DFT results

Experimentally, KBiSe2 (R-3m) has a = 4.264, c = 23.029 Å (298 K, synchrotron powder diffraction). Calculations on KBiSe2 (R-3m) with rVV10 yield a cell length a of 4.329 angstrom and a c lattice constant of 22.973 angstrom. In experiments on NH6AsO4 (I-42d), a = 7.699 Å (298 K). With PBE+D3, we obtain for NH6AsO4 (I-42d) a cell length a of 7.580 angstrom and a c lattice constant of 7.892 angstrom. In experiments on NbN (Fm-3m), a = 4.375 Å (B1). With vdW-DF-cx, we obtain for NbN (Fm-3m) a cell length a of 4.391 angstrom. In experiments on Cs2Hg3S4 (Ibam), a = 6.278, b = 11.601, c = 14.431 Å (293 K, diffraction, on the paper's own axes). With r²SCAN+D3, we obtain for Cs2Hg3S4 (#72) a cell length a of 6.274 angstrom, a unit-cell edge length b of 11.653 angstrom and a c lattice constant of 14.419 angstrom. Measurements on OsO2 (P42/mnm) find a = 4.5, c = 3.184 Å. With r2SCAN, we obtain for OsO2 (#136) a cell length a of 4.484 angstrom and a c lattice constant of 3.195 angstrom. Experimentally, LaTe3 (Cmcm) has a = 4.404, c = 4.421 Å (single crystal, synchrotron X-ray diffraction, on the paper's own axes). Calculations on LaTe3 (Cmcm) with r²SCAN+rVV10 yield a cell length a of 4.432 angstrom, a unit-cell edge length b of 26.629 angstrom and a c lattice constant of 4.384 angstrom. In the lab, InP (F-43m) shows a = 5.87 Å (cubic, single crystal). Calculations on zinc-blende InP with PBE0 yield a cell length a of 5.896 angstrom. As measured, MnSn2 (I4/mcm) has a = 6.66, c = 5.44 Å (CuAl2 type, X-ray diffraction). Calculations on MnSn2 (#140) with BLYP yield a cell length a of 6.880 angstrom and a c lattice constant of 5.676 angstrom. Experimentally, RbAg2SbS4 (P3221) has a = 6.63, c = 16.7 Å (crystal structure determination). Calculations on RbAg2SbS4 (#154) with vdW-DF3-opt2 yield a cell length a of 6.629 angstrom and a c lattice constant of 16.631 angstrom. Measurements on V2O3 (R-3c) find a = 4.952, c = 14.005 Å (corundum, 298 K). With RPBE, we obtain for corundum-type V2O3 a cell length a of 4.956 angstrom and a c lattice constant of 14.365 angstrom. When ZrNi5 (F-43m) is measured, a = 6.71 Å (powder X-ray diffraction). Calculations on AuBe5-type ZrNi5 with HSEsol yield a cell length a of 6.610 angstrom. In the lab, NiS2 (Pa-3) shows a = 5.68 Å (cubic). Calculations on pyrite-type NiS2 with HSEsol yield a cell length a of 5.659 angstrom. When VCl2 (P-3m1) is measured, a = 3.601, c = 5.835 Å (CdI2 type). With r²SCAN+rVV10, we obtain for CdI2-type VCl2 (P-3m1) a cell length a of 3.543 angstrom and a c lattice constant of 5.820 angstrom. As measured, LaIr3 (R-3m) has a = 5.32, c = 26.34 Å (rhombohedral PuNi3 type, hexagonal setting, diffraction). With r²SCAN+D3, we obtain for LaIr3 (#166) a cell length a of 5.363 angstrom and a c lattice constant of 26.452 angstrom. In the lab, Mg (P63/mmc) shows a = 3.209, c = 5.211 Å (hcp, powder, 300 K, X-ray diffraction). With LAK, we obtain for hcp Mg a cell length a of 3.154 angstrom and a c lattice constant of 5.182 angstrom. Measurements on HoIr2 (Fd-3m) find a = 7.49 Å (C15 Cu2Mg type). With PBE, we obtain for cubic Laves phase HoIr2 a cell length a of 7.558 angstrom. Experimentally, MoSe2 (P63/mmc) has a = 3.288, c = 12.92 Å (2H). With revPBE+D3, we obtain for 2H-MoSe2 (P63/mmc) a cell length a of 3.252 angstrom and a c lattice constant of 12.400 angstrom. Experiment gives Be2SiO4 (R-3) a = 12.472, c = 8.252 Å (phenacite). With MS2, we obtain for Be2SiO4 (R-3) a cell length a of 12.458 angstrom and a c lattice constant of 8.229 angstrom. As measured, YSi (Cmcm) has a = 4.26, b = 10.53, c = 3.83 Å (orthorhombic Cmcm, 300 K, powder XRD, on the paper's own axes). Calculations on CrB-type YSi (#63) with LAK yield a cell length a of 4.314 angstrom, a unit-cell edge length b of 10.617 angstrom and a c lattice constant of 3.850 angstrom. When CdGeP2 (I-42d) is measured, a = 5.741, c = 10.775 Å (chalcopyrite, 298 K). With HSE06, we obtain for chalcopyrite CdGeP2 (#122) a cell length a of 5.752 angstrom and a c lattice constant of 10.864 angstrom. In the lab, Cd2GeO4 (Pnma) shows a = 11.12, b = 6.57, c = 5.19 Å (diffraction, on the paper's own axes). Calculations on olivine-type Cd2GeO4 with BLYP yield a cell length a of 11.534 angstrom, a unit-cell edge length b of 6.756 angstrom and a c lattice constant of 5.333 angstrom. Measurements on CrB2 (P6/mmm) find a = 2.973 Å (hexagonal). Calculations on AlB2-type CrB2 with PBEsol yield a cell length a of 2.939 angstrom and a c lattice constant of 2.997 angstrom. Experiment gives Pt5Se4 (P21/c) a = 6.584, b = 4.602, c = 11.1 Å (single crystal, X-ray diffraction, on the paper's own axes). Calculations on Pt5Se4 (P21/c) with PBEsol yield a cell length a of 6.558 angstrom, a unit-cell edge length b of 4.639 angstrom, a c lattice constant of 11.098 angstrom and a β angle of 101.28 °. Experimentally, CdSb (Pbca) has a = 6.471, b = 8.253, c = 8.526 Å (quoted from Almin, on the paper's own axes). Calculations on CdSb (#61) with r2SCAN yield a cell length a of 6.544 angstrom, a unit-cell edge length b of 8.325 angstrom and a c lattice constant of 8.637 angstrom.